In experiments on BaMnO3 (P63/mmc), the ordered moment is 1.31 μB (for Mn, 1.7 K, neutron powder diffraction). HSE06 gives 2H-barium manganese trioxide in #194 a largest atomic spin magnetic moment of 2.937 μB.

LAK gives TaNb2Sb in #40 a ΔEf of -0.27 eV atom⁻¹.

r²SCAN gives the (100) face of Li3PS4 (lithium tetrathiophosphate) in #121 (thickness t = 5.5 Å) a valence band maximum below the vacuum level of 5.94 eV.

PBE gives a (110)-oriented film of TiAl (titanium monoaluminide) (≈8-Å-thick layer, film plane {100} in the underlying cubic frame, outermost Al exchanged for Hg) a mean nearest-neighbour distance of 2.825 Å, a thickness excluding van der Waals radii of 6.264 Å and a nearest-neighbour separation between a substitutional atom and the host film of 2.855 Å.